{"compound": "CoFe", "system": "slab model of the (010) surface, t_film ≈ 12 Å, surface ∥ parent {110}_cubic", "method": "LDA", "WF [eV]": 4.9}
{"compound": "BiSb3Se2Te4", "system": "sheet", "method": "PBE", "E_vac − E_VBM [eV]": 5.0}
{"compound": "AlInP2", "space_group": "P3m1, trigonal", "system": "(11-20) surface plane, film thickness 6.0 Å", "method": "PET-OMAD-S (machine-learned potential)", "E_surf [J m-2]": 0.8}
{"compound": "L11 CuNi", "space_group": "R-3m, rhombohedral", "system": "(10-10) surface plane, film thickness 5.7 Å", "method": "PW91", "total magnetic moment per atom [μB per atom]": 0.2}
{"compound": "GeSiW", "space_group": "I4mm, tetragonal", "system": "(110) surface plane, film thickness 7.0 Å", "method": "RPBE", "remark": "doubtful: it includes the strain energy of another functional's geometry", "E_surf [J m-2]": 1.8}
{"compound": "CuO4Sr2", "system": "slab model of the (001) surface, thickness t ≈ 12 Å (ordered-cell indices), Ca substitution at the outermost Sr sites", "method": "LDA", "maximum atom-resolved spin moment [μ_B]": 0.015}
{"compound": "Cu2LaSn2", "space_group": "P4/nmm, tetragonal", "system": "(100) surface plane, film thickness 6.8 Å", "method": "r2SCAN", "remark": "doubtful", "DOS near E_F (about ±0.2 eV) [states/eV per atom]": 0.483}
{"compound": "C3Ta2V", "space_group": "Immm, orthorhombic", "system": "(001) surface plane, film thickness 13.8 Å", "method": "PBE", "remark": "doubtful: it includes the strain energy of another functional's geometry", "E_surf [J m-2]": 3.6}
{"compound": "CrSeTe", "space_group": "P3m1, trigonal", "system": "neutral Se-on-Te antisite defect (Se_Te), cell size N_atoms = 27", "method": "rev-vdW-DF2", "mean outward NN displacement Δr around the defect [angstrom]": -0.086, "displacement d_max of the most displaced host atom [angstrom]": 0.094}
{"compound": "HfZrW4", "space_group": "F-43m", "method": "optB88-vdW", "remark": "doubtful: it includes the strain energy of another functional's geometry", "heat of formation [eV per atom]": -0.2}
{"compound": "C8Fe6OsRu", "space_group": "R3, rhombohedral", "method": "LDA", "volume [Å³/atom]": 9}
{"compound": "Al5Ni", "space_group": "C2/m, monoclinic", "system": "(100) surface plane, film thickness 20.0 Å", "method": "PBE", "E_surf [J m-2]": 0.8}
{"compound": "Cd10Hg2SSeTe10", "space_group": "P1, triclinic", "method": "PBEsol", "theoretical bandgap energy [eV]": 0.2}
{"compound": "SiO2", "space_group": "P6322", "system": "neutral O vacancy (site 1 of 2), 36-atom cell, O-rich", "method": "revPBE+D3", "remark": "doubtful: it includes the strain energy of another functional's geometry", "formation energy [eV]": 4.6}
{"compound": "Al2As2GaP", "space_group": "P3m1, trigonal", "method": "HSE06+D3(BJ)", "theoretical largest spacing between adjacent energy levels near the Fermi level [eV]": 2.007, "theoretical HOMO-LUMO gap [eV]": 2.007}
{"compound": "Al10NbW", "space_group": "P312, trigonal", "system": "neutral Al monovacancy (V_Al) (site 3 of 5), 36-atom supercell, referenced to the pure elements", "method": "PET-OMAD-S (machine-learned potential)", "formation energy [eV]": 1.8}
{"compound": "AlGaIn2O6", "space_group": "P-6m2, hexagonal", "system": "Zn incorporated on the In sublattice (Zn_In), 1/6 substitution", "method": "LDA", "remark": "doubtful: it includes the strain energy of another functional's geometry", "ΔE_sub [eV]": 2.4}
{"compound": "HfCr2", "space_group": "P63/mmc", "system": "(10-10) surface, 8.6 Å film", "method": "MACE-MPA-0 (machine-learned potential)", "E_surf [J m-2]": 2.2}
{"compound": "AlCu2GaO4", "space_group": "Pnnm, orthorhombic", "method": "MACE-MPA-0+D3(BJ) (machine-learned potential)", "elastic-constant Debye temperature T_D [K]": 507.6}
{"compound": "BiSbSnTe4", "space_group": "R3m, rhombohedral", "system": "two-dimensional crystal, 1 layer thick", "method": "HSE03", "theoretical minimum direct band gap [eV]": 1.013}
{"compound": "CoNi2PtSi4", "space_group": "Pm, monoclinic", "method": "PET-OMat-S (machine-learned potential)", "volume [Å³/atom]": 13}
{"compound": "MoSe4W", "space_group": "P-6m2, hexagonal", "system": "P incorporated on the Se sublattice (P_Se) (next to 3 W), 1/16 substitution", "method": "LDA", "theoretical largest spacing between adjacent energy levels near the Fermi level [eV]": 0.347, "theoretical HOMO-LUMO gap [eV]": 0.000, "experiment": "Mo0.5W0.5Se2 (monolayer, P63/mmc): optical gap 1.57 eV (monolayer, 300 K, photoluminescence)"}
{"compound": "Li3Ag", "space_group": "Fm-3m", "method": "PET-OMat-S (machine-learned potential)", "heat of formation [eV per atom]": -0.2}
{"compound": "AlTi3", "space_group": "P63/mmc, hexagonal", "method": "PBEsol", "lattice parameter a [angstrom]": 5.687, "lattice parameter c [angstrom]": 4.604, "experiment": "a = 5.775, c = 4.655 Å"}